GGA-PBEsol run on SnCO4 in P2 finished: theoretical density = 5.063 g/cm^3, mean NN distance = 1.528 Å, lattice constant a = 5.168 Å, lattice parameter b = 4.172 Å, length of lattice vector c = 8.890 Å, conventional unit cell angle β = 91.88 °
GGA-PBE run on GaAl5N6 in R3 finished: polycrystalline transverse sound velocity = 5.657 km s⁻¹, elastic-constant Debye temperature TD = 844.8 K
GGA-PBE run on La2TiFeO6 in R-3, +2% biaxial strain in the (0001) plane finished: net magnetization = 0.40 μB/atom
GGA-PBE run on trigonal Mn₂BiCl in P3m1, #156, under 3 GPa pressure (remark: doubtful: differences from other cells or methods may come from unequal k-meshes, smearings or other settings) finished: maximum spin magnetic moment on a single atom = 3.993 μ_B
GGA-PBE run on tetragonal Pt₂Cu₃Al₅ in P4/mmm, #123, under biaxial strain of -0.75% in the (001) plane finished: lattice constant a = 3.120 Å, length of lattice vector c = 14.31 Å, theoretical density = 8.536 g/cm^3, mean NN distance = 2.616 Å, shortest bond length from Pt to its first coordination sphere = 2.639 Å, longest Pt bond length in the first coordination shell = 3.120 Å
GGA-PBEsol run on orthorhombic MgB₂Si₂ in Pnnm, #58 (remark: without LO-TO splitting) finished: maximum zone-center phonon frequency (no LO-TO splitting) = 747 1/cm
GGA-PBEsol run on monoclinic CdMnS₂ in Cm, #8 finished: average volume per atom = 22.8 A^3/atom
GGA-PBEsol run on orthorhombic TiVO₄ in Cmmm, #65 finished: lattice constant a = 6.440 Å, lattice parameter b = 6.501 Å, length of lattice vector c = 2.875 Å, theoretical density = 4.492 g/cm^3, mean NN distance = 1.919 Å, shortest bond length from Ti to its first coordination sphere = 1.929 Å
GGA-PBE run on hexagonal LiMg in P-6m2, #187, (10-10) in-plane biaxial strain of +1.5%, no out-of-plane cell relaxation finished: mean NN distance = 3.126 Å, shortest bond length from Li to its first coordination sphere = 3.126 Å, longest Li bond length in the first coordination shell = 3.161 Å
GGA-PBE run on cubic V₄AlTe₈ in F-43m, #216 finished: net magnetization = 0.52 μB/atom
GGA-PBE run on La2AlAs3 in P-6m2 finished: average volume per atom = 26.7 A^3/atom
GW (G₀W₀@PBE) run on monoclinic HfZrTi₂S₈ in Pm, #6, under biaxial strain of -3.6% in the (001) plane (remark: doubtful: the step to a band edge, which was taken from another method's bands, may not hold here) finished: calculated direct band gap = 0.794 eV
LAK run on tetragonal Ru₄AsP in P4mm, #99 finished: average volume per atom = 14.7 A^3/atom
GGA-PBE run on cubic iridium monosilicide in P2₁3, #198 finished: bulk modulus B0 = 249 GPa
r2SCAN meta-GGA run on trigonal InScO₃ in P3m1, #156, under biaxial strain of -1.2% in the (11-20) plane finished: average volume per atom = 11.7 A^3/atom
r2SCAN meta-GGA run on cubic SbRb₃ in Fm-3m, #225 finished: average volume per atom = 43.3 A^3/atom
GGA-PBE run on orthorhombic lanthanum cobalt oxide in Imma, #74, non-spin-polarized finished: lattice constant a = 5.383 Å, lattice parameter b = 7.645 Å, length of lattice vector c = 5.511 Å, theoretical density = 7.200 g/cm^3, mean NN distance = 2.038 Å; vs experiment: LaCoO3 (R-3c): density 7280 kg/m³ (298 K, from lattice constants)
AM05 run on hexagonal Pt₄GeV in P-6m2, #187, under biaxial strain of -1.2% in the (0001) plane finished: electronic DOS in a window of about ±0.2 eV centered on the Fermi energy = 0.968 states/eV per atom, spin polarization near the Fermi level = 27.96 %, maximum spin magnetic moment on a single atom = 0.786 μ_B, strain energy per atom = 6.096 meV/atom, average of the two in-plane principal stresses (tension taken as positive) = -5.454 GPa
GGA-PBE run on Sr3SnTi2O9 in P4/mmm finished: electron effective mass m* = 0.65 m0
GFN1-xTB (tight binding) run on hexagonal TaW₃S₈ in P-6m2, #187 finished: electronic DOS in a window of about ±0.4 eV centered on the Fermi energy = 0.249 states/eV per atom
GGA-PBEsol run on monoclinic InGaO₃ in Cm, #8, -2% uniaxial strain parallel to [010] (remark: doubtful) finished: directional harmonic mean hole mass ⟨1/mh*⟩⁻¹ = 1.838 m0
GGA-PBEsol run on trigonal titania in P3₁21, #152, +1.6% [1-100] uniaxial strain, lateral dimensions fixed finished: calculated E_gap = 3.33 eV; vs experiment: unstrained TiO2 (phase not stated): band gap 3.2 eV (bulk)
PW91 run on monoclinic Mg₂CdCaTe₄ in Cm, #8 (remark: doubtful) finished: directional harmonic mean hole mass ⟨1/mh*⟩⁻¹ = 0.619 m0
DFT-LDA run on ZnSiN2 in R3m (remark: without LO-TO splitting) finished: maximum zone-center phonon frequency (no LO-TO splitting) = 1019 1/cm
r2SCAN meta-GGA run on gallium(III) phosphide finished: average volume per atom = 20.6 A^3/atom; vs experiment: volume 20.24 Å³/atom (diffraction)
GFN1-xTB (tight binding) run on rhombohedral B₂NP in R3m, #160, +1.6% uniaxial strain parallel to [0001] (remark: without LO-TO splitting) finished: maximum zone-center phonon frequency (no LO-TO splitting) = 923 1/cm
PBE+D3(BJ) run on hexagonal thallium gallium sulfide in P-6m2, #187 finished: elastic tensor component C33 = 39.12 GPa, elastic tensor component C44 = 9.05 GPa, νH = 0.269
DFT-LDA run on GeSc2Se2Te2, sheet, -0.5% biaxial strain in its plane finished: electronic DOS in a window of about ±0.2 eV centered on the Fermi energy = 0.295 states/eV per atom
LDA (VWN) run on rhombohedral Zn₂Ge₂C₃ in R3m, #160 finished: electronic DOS in a window of about ±0.2 eV centered on the Fermi energy = 0.160 states/eV per atom
GGA-PBE run on rhombohedral CuGaPCl in R3m, #160, +3% uniaxial strain parallel to [0001] finished: average volume per atom = 21.4 A^3/atom
GGA-PBEsol run on L10 CoNi in P4/mmm, #123 finished: net magnetization = 1.16 μB/atom; vs experiment: Co0.5Ni0.5 (alloy, fcc, Fm-3m): saturation moment per atom 1.173 μB (298 K)
r2SCAN meta-GGA run on trigonal Ca₅Cr₅O₁₄ in P-3m1, #164 finished: maximum spin magnetic moment on a single atom = 2.700 μ_B